CuNiSn (P3m1)
functional: GGA-PBEsol
electronic density of states near the Fermi level (within about 0.2 eV): 0.563 states/eV per atom

AgNi2Al (F-43m), at 6 GPa
functional: GGA-PBEsol
atomic volume: 12.3 Å³ per atom

B2 NbRu (Pm-3m)
functional: GGA-PBE
remark: without LO-TO splitting
top zone-centre optical mode: 124 cm^-1

C3Hf2NZr2 (R-3m), biaxial ε∥ = +0.8%, (10-10) plane
functional: WC
electronic density of states near the Fermi level (within about 0.2 eV): 0.173 states/eV per atom

calcium manganite (CaMnO3) (P6_3/mmc)
functional: DFT-LDA
remark: not the ground state
lattice parameter along the a axis: 5.212 angstrom
cell length c: 8.899 angstrom
ρ: 4.537 g cm⁻³
⟨dNN⟩: 1.993 angstrom
minimum pair distance r_min around Mn sites: 1.819 angstrom

As2Cl2Na3V (Fmm2), under 1 GPa pressure
functional: vdW-DF-cx
orientationally averaged effective hole mass (harmonic average): 0.402 m0

Pt4S3Se5 (P3m1), biaxial ε∥ = -2.4%, (0001) plane
functional: PBE+D3(BJ)
atomic volume: 18.6 Å³ per atom

Sc2AlN3 (P-3m1)
functional: GW (G0W0 from LDA)
theoretical band-gap energy: 1.51 eV

Ag3In2Sn2 (C2/m)
functional: r2SCAN meta-GGA
remark: doubtful: it includes the strain energy of another functional's geometry
formation energy from the elements: 0.07 eV atom⁻¹

lead scandium niobate (Pb2ScNbO6) (P4/mmm)
functional: GGA-PBEsol
lowest ω_opt(Γ) (< 0 if imaginary): -197.1 cm^-1

wurtzite aluminum arsenide, in the GaAs lattice
functional: GGA-PBE
remark: without LO-TO splitting
top zone-centre optical mode: 345 cm^-1
observed: unstrained AlAs (zinc blende, F-43m): highest zone-centre phonon = 363 cm⁻¹ (Raman)

CGe3 (P-4m2)
functional: GGA-PBEsol
lowest ω_opt(Γ) (< 0 if imaginary): 58.16 cm^-1

AsSbSeTe2, atomically thin sheet, +1.5% in-plane biaxial strain
functional: GGA-PBEsol
EA: 4.49 eV

3R-tantalum disulfide
functional: DFT-LDA
electronic density of states near the Fermi level (within about 0.2 eV): 0.745 states/eV per atom
Fermi-surface average of vF: 2.777 10⁵ m/s

Ti2InC (P63/mmc)
functional: GGA-PBE
electronic density of states near the Fermi level (within about 0.2 eV): 0.317 states/eV per atom

MnCu3 (Pm-3m)
functional: GGA-PBE
remark: not the ground state
lowest ω_opt(Γ) (< 0 if imaginary): 150.1 cm^-1

Zn2Cu (Fd-3m)
functional: GGA-PBE
atomic volume: 14.0 Å³ per atom

SbSnSr (R3)
functional: PET-OMAD-S (machine-learned potential)
lowest ω_opt(Γ) (< 0 if imaginary): -32.90 cm^-1

MgCdSc4Se8 (F-43m)
functional: PBE0
theoretical smallest valence-to-conduction band gap at the same k-point: 2.370 eV

GeSi3O8 (Immm), -0.75% biaxial strain in the (001) plane
functional: GGA-PBEsol
remark: without LO-TO splitting
top zone-centre optical mode: 918 cm^-1

zinc-blende BeSe (F-43m), -1% uniaxial strain along [110]
functional: HSE06@PBE
theoretical band-gap energy: 3.35 eV
observed: unstrained BeSe (F-43m): band gap = 4.2 eV

WMoSe4 (P-6m2), +2% biaxial strain in the (0001) plane
functional: PBE+D3(BJ)
remark: doubtful
conduction-band effective mass: 0.57 m0

nickel (Ni)
functional: GGA-PBEsol
lattice parameter along the a axis: 3.462 angstrom
ρ: 9.396 g cm⁻³
⟨dNN⟩: 2.448 angstrom
minimum pair distance r_min around Ni sites: 2.448 angstrom
observed: a = 3.52 Å (fcc, 298 K), density = 8.9 g/cm³ (fibre)

CoNiTe2 (P-3m1), at 10 GPa
functional: GGA-PBE
electronic density of states near the Fermi level (within about 0.2 eV): 0.695 states/eV per atom
Fermi-surface average of vF: 3.614 10⁵ m/s

Co3Ir (Pm-3m)
functional: DFT-LDA
electronic density of states near the Fermi level (within about 0.2 eV): 1.506 states/eV per atom
Fermi-surface average of vF: 3.203 10⁵ m/s
spin polarization near EF: 8.17 %
largest local magnetic moment (spin contribution): 0.779 μ_B

GaIn2O6Sc (R3)
functional: r2SCAN meta-GGA
conduction-band effective mass: 0.31 m0

cubic zirconia (Fm-3m), under 5 GPa pressure
functional: GGA-PBEsol
orientationally averaged effective hole mass (harmonic average): 0.701 m0

CdHgTe4Zn2 (Cm), +3% uniaxial deformation along [010]
functional: HSE06@PBE
theoretical smallest valence-to-conduction band gap at the same k-point: 0.972 eV

B5InP6 (Cm)
functional: PET-OMat-S (machine-learned potential)
Debye temperature ΘD from the average sound velocity: 672.7 K

niobium nitride (NbN) (P6_3mc)
functional: r2SCAN meta-GGA
ρ: 6.766 g cm⁻³
⟨dNN⟩: 1.973 angstrom
lattice parameter along the a axis: 3.175 angstrom
cell length c: 6.011 angstrom
minimum pair distance r_min around Nb sites: 1.973 angstrom
observed: NbN (hexagonal): density = 8.4 g/cm³

Ag2GeTe3 (Cc)
functional: GGA-PBEsol
formation energy from the elements: -0.02 eV atom⁻¹

Ge3Ni4Si (Pm)
functional: WC
remark: doubtful: it includes the strain energy of another functional's geometry
formation energy from the elements: -0.41 eV atom⁻¹